DFT results

TaN (P63/mmc), on the lattice of ZrN by DFT (PBEsol) -> calculated energy gap 0.00 eV [lab value: unstrained TaN (ε, hexagonal, P-62m): band gap 0 eV (a metal, no gap)]
PbTi2SnO6 (P4/mmm) by DFT (PBEsol) -> V/N 12.0 Å^3/atom
In2NP (P-6m2) by PBE+D3 (remark: doubtful) -> density of states N(E) averaged over approximately EF ± 0.2 eV 0.185 states/eV per atom
NbMoSe₂Te₂ (P6̄m2), external pressure of 3 GPa by DFT-LDA (remark: doubtful: the average over energy may be far from the value at the Fermi level itself, and can even change the other way) -> density of states N(E) averaged over approximately EF ± 0.2 eV 0.809 states/eV per atom
rhombohedral barium titanate, under biaxial strain of +2% in the (0001) plane, other dimensions fixed by DFT (PBEsol) -> ⟨dNN⟩ 2.051 Å, shortest Ba–neighbor distance in the first coordination shell 2.774 Å, longest Ba–X distance (X = first-shell neighbor) 2.931 Å
CdCuO₂ (R3m), uniaxial [0001] strain of +0.5% by MACE-MPA-0 (machine-learned potential) -> V/N 14.3 Å^3/atom
InGaN2 (Cm), +1.5% uniaxial strain along [100] by HSE06@PBE -> calculated energy gap 1.22 eV [lab value: In0.5Ga0.5N (alloy, wurtzite, P63mc): band gap 1.75 eV (film, 295 K, optical absorption)]
ordered GaSe₀.₇₅S₀.₂₅ (P3m1) by hybrid DFT (HSE06) -> calculated energy gap 1.79 eV